We ran DFT-PBEsol on TaZrBa₂O₆ (space group Fm-3m, no. 225) and found that its atomic volume is 14.0 A^3/atom.
We ran mBJ on ZnHg₂SeTe₂ (space group Imm2, no. 44) (at 3 GPa) and found that its calculated direct band gap is 0.567 eV.
We ran r2SCAN+D3(BJ)-ATM on NbLaCaBaO₆ (space group Cm, no. 8) and found that its formation energy is -3.30 eV/atom.
We ran DFT (LDA) on Mo₃Ta₄Nb₂ (space group P-3m1, no. 164) and found that its density of states within about 0.2 eV of the Fermi energy is 0.886 states/eV per atom.
We ran DFT-PBEsol on Ni₂PtPdGeSi (space group P4mm, no. 99) (-1.6% uniaxial strain along [110]) and found that its atomic volume is 12.8 A^3/atom.
We ran DFT-HSE06 on Zn₂PN₃ (space group Cmc2₁, no. 36) (+2% biaxial strain in the (010) plane, other dimensions held) and found that its calculated bandgap energy is 3.84 eV. In the lab, unstrained Zn2PN3 (Cmc21) shows a band gap of 3.8 eV (powder, 295 K, diffuse reflectance).
We ran DFT-PBEsol on TiHfSi (space group P4/nmm, no. 129) and found that its bulk resistivity at room temperature is 33.7 μΩ·cm.
We ran DFT (LDA) on Sr₃OTe₂ (space group P-3m1, no. 164) and found that its calculated bandgap energy is 0.98 eV.
We ran DFT-PBEsol on Rb2NbO3F (space group I4mm) (remark: doubtful: two programs disagree under PBEsol) and found that its lowest q = 0 optical phonon frequency ν_opt (minus sign if imaginary) is -46.03 cm-1.
We ran WC on Ag2Al (space group Cm) and found that its density of states within about 0.2 eV of the Fermi energy is 0.284 states/eV per atom.
When Cu₄Ru (space group I4/mmm, no. 139) is calculated with DFT-r2SCAN, the atomic volume is 12.0 A^3/atom.
When InGaAl2SbAs3 (space group Cm) is calculated with mBEEF, the electron effective mass m* is 0.08 m_0.